Task: estimate the r2SCAN result for trirutile zinc tantalate.
Answer: electronic part of the relative permittivity (ε_el) 5.10

Q: What does HSE06 give for the bismuth molybdenum oxide Bi2MoO6 (space group P21/c)?
A: The electronic part of the relative permittivity (ε_el) is 4.59.

Q: What does PBE+D3 give for spinel cadmium chromium selenide (space group Fd-3m) (remark: D3 may have made this false)?
A: The electronic part of the relative permittivity (ε_el) is 12.6.
Measurements on CdCr2Se4 (Fd-3m) find an electronic permittivity of 11 (spinel, 295 K).

Task: estimate the HSE06 result for Y3Fe5O12 (space group Ia-3d) (on the r2SCAN+D4 structure) (remark: on the structure from r²SCAN+D4).
Answer: electronic part of the relative permittivity (ε_el) 4.61
In the lab, it shows an electronic permittivity of 4.84 (garnet).

Q: What does r2SCAN+rVV10 with independent particles and G0W0's gap give for rocksalt strontium sulphide (at the r2SCAN+rVV10 geometry)?
A: The electronic part of the relative permittivity (ε_el) is 3.93.
In the lab, SrS (Fm-3m) shows an electronic permittivity of 4.4 (rock-salt).

Task: estimate the HSE06 result for KTaO3 (space group Pm-3m).
Answer: electronic part of the relative permittivity (ε_el) 4.53
Measurements on KTaO3 (Pm-3m) find an electronic permittivity of 4.592.

Task: estimate the revPBE result for K2Mo2O7 (space group P-1) (remark: it relaxed far from the starting structure).
Answer: electronic part of the relative permittivity (ε_el) 2.85

Task: estimate the HSE06+D3 result for Ni3(BO3)2 (space group Pnnm) (remark: D3 may have made this false).
Answer: electronic part of the relative permittivity (ε_el) 3.62

Q: What does r2SCAN+D3 give for baryte (barium sulfate)?
A: The electronic part of the relative permittivity (ε_el) is 2.75.

Task: estimate the HSE06 result for orthorhombic tin(II) sulfide (space group Pnma) (at the r2SCAN+rVV10 geometry) (remark: on the structure from r²SCAN+rVV10).
Answer: electronic part of the relative permittivity (ε_el) 11.9
In the lab, it shows an electronic permittivity of 19 (single crystal, along b, 300 K, oscillator fit to polarised far-infrared reflectivity).

Q: What does B3LYP give for CdI2-type cobalt dibromide (remark: it relaxed far from the starting structure)?
A: The electronic part of the relative permittivity (ε_el) is 2.81.

Task: estimate the HSE06 result for olivine LMP.
Answer: electronic part of the relative permittivity (ε_el) 2.78